formula & space group & case & method & volume [Å³ per atom] & lab value \\
\hline
PdHf₂ & I4/mmm, #139 & - & SevenNet-0 (machine-learned potential) & 19.6 & volume 19.48 Å³/atom (diffraction) \\
cubic BN & - & -2% biaxial strain in the (110) plane & PET-MAD-S 1.6 (machine-learned potential) & 5.6 & unstrained BN (F-43m): volume 5.91 Å³/atom (diffraction) \\
fcc Sr & - & - & SevenNet-0 (machine-learned potential) & 54.9 & volume 56.32 Å³/atom (diffraction) \\
KCaF3 & Pm-3m & - & DFT (r2SCAN) & 17.3 & - \\